Simulation summary

At the GW (G0W0@PBEsol) level, Al3InP4 in P-43m (+1% biaxial strain in the (001) plane) shows a calculated band gap Eg of 2.15 eV. At the GGA-PBEsol level, Ruddlesden-Popper Sr2TiO4 in I4/mmm (at 2 GPa) shows a cell volume per atom of 13.2 Å³ per atom. As measured, Sr2TiO4 (I4/mmm) at ambient pressure has a volume of 13.58 Å³/atom (diffraction).